DFT results

Q: What does r2SCAN+rVV10 give for AlCl3 (space group C2/m) (remark: without LO-TO splitting)?
A: The highest zone-center phonon is 448 cm-1.

Task: estimate the r2SCAN+rVV10 result for RbNa2Nb3O9 (space group P3c1) (remark: without LO-TO splitting).
Answer: highest zone-center phonon 915 cm-1

Q: What does r2SCAN+rVV10 give for PbI2 (space group Pmma) (remark: without LO-TO splitting)?
A: The highest zone-center phonon is 120 cm-1.
Measurements on PbI2 (P-3m1) find a highest zone-centre phonon of 93.97 cm⁻¹ (film, Raman spectroscopy).

Q: What does r2SCAN give for HfZrO4 (space group I41/a) (remark: without LO-TO splitting)?
A: The highest zone-center phonon is 712 cm-1.

Q: What does r2SCAN+D4 give for WTe2O7 (space group Pmn21) (remark: without LO-TO splitting)?
A: The highest zone-center phonon is 945 cm-1.

Task: estimate the r2SCAN+D4 result for ZrCl4 (space group Cmmm) (remark: without LO-TO splitting).
Answer: highest zone-center phonon 374 cm-1

Task: estimate the r2SCAN+rVV10 result for Li2Si4O9 (space group R3) (remark: without LO-TO splitting).
Answer: highest zone-center phonon 1181 cm-1

Task: estimate the PBEsol result for Sb2SiO5 (space group C2/c) (remark: without LO-TO splitting).
Answer: highest zone-center phonon 1032 cm-1

Q: What does r2SCAN+D4 give for CdCN2 (space group R-3m) (remark: without LO-TO splitting)?
A: The highest zone-center phonon is 2054 cm-1.

Task: estimate the r2SCAN result for AlSb (space group F-43m) (remark: without LO-TO splitting).
Answer: highest zone-center phonon 314 cm-1
Experimentally, AlSb (F-43m) has a highest zone-centre phonon of 319 cm⁻¹ (infrared reststrahlen reflectivity).

Task: estimate the HSE06 result for K2Ca(CO3)2 (space group R-3m) (remark: without LO-TO splitting).
Answer: highest zone-center phonon 1471 cm-1
In experiments on it, the highest zone-centre phonon is 1401 cm⁻¹ (Raman spectroscopy).

Q: What does r2SCAN give for Ca2ScAsO6 (space group C2/m) (remark: without LO-TO splitting)?
A: The highest zone-center phonon is 805 cm-1.

Task: estimate the r2SCAN result for monoclinic double perovskite La2MgHfO6 (remark: without LO-TO splitting).
Answer: highest zone-center phonon 693 cm-1

Task: estimate the r2SCAN+rVV10 result for LiTlTe2 (space group I-42d) (remark: without LO-TO splitting).
Answer: highest zone-center phonon 338 cm-1

Task: estimate the r2SCAN+rVV10 result for calcite-type AlBO3 (remark: without LO-TO splitting).
Answer: highest zone-center phonon 1271 cm-1

Task: estimate the r2SCAN result for tetragonal LiYO2 (remark: without LO-TO splitting).
Answer: highest zone-center phonon 510 cm-1